Calculated properties

Calculations on Sc₂V₄O₉ (P-3c1) with HSE yield a net magnetization of 0.00 μ_B/atom.

Calculations on V₂SiO₄ (Fd-3m) with DFT (HSE06) yield a bandgap of the HSE06 calculation used as input to G0W0 of 3.09 eV.

Calculations on CsLaCdTe₃ (Cmcm) with HSE06, with r2SCAN's spin-orbit correction yield a theoretical bandgap of the PV cell absorber of 2.25 eV.

With r²SCAN, we obtain for FeB (iron monoboride) (Cmcm) a maximum local magnetic moment of 1.99 Bohr magnetons, a μ_0M_s of 1.39 T, an abs((N_↑ − N_↓)/(N_↑ + N_↓)) at EF of 48 % and a lowest energy among non-FM spin configurations, referenced to FM of 40 meV per magnetic atom. Experimentally, FeB (Pnma) has an ordered moment of 1.1 μB (for Fe, 4 K, magnetisation) and a saturation moment per atom of 0.56 μB (extrapolated to 0 K).

With r2SCAN+rVV10, we obtain for the (1 0 3) surface plane of CdSnSb₂ (I-42d) a specific surface energy of 0.62 J/m².

Calculations on the (0001) surface of 2H-MoTe2 (P63/mmc) with r2SCAN+rVV10 yield a specific surface energy of 0.19 J/m².

With Pollmann-Büttner model on r2SCAN+rVV10, with the ions' screening, we obtain for Tl₂TeBr₄ (I4/mmm) a phonon-screened direct-exciton binding energy Eb of 0.2684 eV and a direct exciton radius aX (lattice polarisation included) of 3.8 angstrom.

Calculations on zeta-dimanganese nitride with r²SCAN yield an energy of the lowest non-altermagnetic order relative to the lowest altermagnetic order of -35.7 meV per magnetic atom.

Calculations on chalcopyrite AgInS2 (I-42d) with HSE yield a theoretical band gap of 1.52 eV. When it is measured, the band gap is 1.87 eV (tetragonal chalcopyrite).

Calculations on ScZr₂N (Cmmm) with r²SCAN yield a shear elastic modulus of 43 GPa and a Young's modulus (Y) of 113 GPa.

With r²SCAN, we obtain for Ga2Si2O7 (P21/c) a crystallographic density Dx of 4.234 g/cm^3, an E_hull (compound itself excluded from the hull) of 32 meV atom⁻¹ and a cohesive energy of 5.70 eV per atom.

With HSE, we obtain for CsGdS₄ (P4/nbm) a theoretical band gap of 2.10 eV.

With r²SCAN, we obtain for Mn₃C (trimanganese carbide) (Pnma) a bulk elastic modulus of 116 GPa.

Calculations on CsMgH₃ (R-3m) with r²SCAN yield a formation energy from the elements of -0.34 eV per atom.

Calculations on PuGa5 (I4/mmm) with r²SCAN yield a V/N of 19.4 Å^3/atom.

Calculations on the (3 1 0) surface plane of Cu₂HgSe₂S (Cmc2₁) with r²SCAN yield a specific surface energy of 0.35 J/m².